DFT results

Task: estimate the r²SCAN result for rock-salt HfN (Fm-3m).
Answer: isotropic Poisson ratio (VRH) 0.255, longitudinal acoustic velocity (polycrystalline average) 6.054 km s⁻¹, transverse sound velocity vt of the polycrystalline aggregate 3.474 km s⁻¹ and Debye temperature (elastic) 507.7 K
In experiments on it, the Poisson's ratio is 0.28 (sound velocity) and the Debye temperature is 291 K (NaCl type, 298 K, diffraction, X-ray Debye-Waller factors).

Q: What does GGA-PBE give for an In dopant on a Zn site in stannite Cu2ZnSnS4 (substitution level 1/4)?
A: The cell length a is 5.532 Å, the cell length c is 10.97 Å, the doped-site bond distance d_avg, averaged over the 4 nearest neighbours is 2.518 Å and the relative change in volume per atom is 2.607 %.

Q: What does GGA-PBEsol give for the (11-20) face of ordered Ga0.5Al0.5N (P3m1) (4.7 Å thick film)?
A: The E_surf is 2.2 J/m2.

Q: What does PET-OMat-S (machine-learned potential) give for a Li dopant on a Zn site in InGaZnO4 (R3m) (substitution level 1/4)?
A: The substitution energy E_sub is 0.5 eV.

Task: estimate the GGA-PBE result for a neutral vacant Rh site in Rh2O3 (R-3c) (40 atoms/cell).
Answer: average nearest-neighbor outward relaxation at the defect site 0.091 Å and maximum displacement of a host atom from its unrelaxed position 0.186 Å

Task: estimate the HSE result for neutral Cu in an interstitial position in Sr2H3I (P-3m1) (24 atoms/cell).
Answer: computed largest gap near EF 2.706 eV and computed HOMO-LUMO gap 0.000 eV

Task: estimate the PET-MAD-S 1.6 (machine-learned potential) result for ordered NbW0.5Mo0.5 (Cmmm).
Answer: E_f 0.0 eV atom⁻¹

Q: What does r²SCAN give for an atomically thin sheet of ordered Al0.75Ga0.25N?
A: The ionization potential is 5.5 eV.

Task: estimate the HSE result for a (111) film of Sn (about 8 Å thick, with Ag for the outermost Sn).
Answer: WF 4.0 eV

Task: estimate the SevenNet-l3i5 (machine-learned potential) result for the (010) face of HfZr2CN2 (Imm2) (4.6 Å thick film).
Answer: E_surf 1.3 J/m2

Q: What does PET-MAD-S 1.6 (machine-learned potential) give for the (100) surface of MnP-type IrSi (Pnma) (11.1 Å film)?
A: The E_surf is 2.6 J/m2.

Task: estimate the r²SCAN+rVV10 result for a Br dopant on a S site (site 1 of 4) in Mo3ReS8 (Pmm2) (6.25% Br doping).
Answer: average DOS within approximately ±0.4 eV of the Fermi level 0.337 states/eV per atom

Q: What does GGA-PBEsol give for ordered Mo0.5W0.5Si2 (Cmmm)?
A: The cell length a is 4.522 Å, the length of lattice vector b is 7.822 Å, the cell length c is 4.524 Å, the crystal density is 8.139 g/cm3, the mean NN distance is 2.591 Å and the smallest interatomic separation is 2.583 Å.

Task: estimate the GGA-PBE result for the (110) face of NiW (P4/mmm) (11.2 Å thick film) (remark: doubtful).
Answer: average DOS within approximately ±0.2 eV of the Fermi level 0.913 states/eV per atom

Task: estimate the DFT-LDA result for a S dopant on a N site in zinc-blende InN (substitution level 1/16) (remark: doubtful: it includes the strain energy of another functional's geometry).
Answer: substitution energy E_sub -0.4 eV

Task: estimate the GGA-PBE result for a neutral Ni-on-Si antisite (4-fold site) in CoNiSi4 (R-3m) (24-atom cell, from the pure elements) (remark: doubtful: it includes the strain energy of another functional's geometry).
Answer: E_form 0.8 eV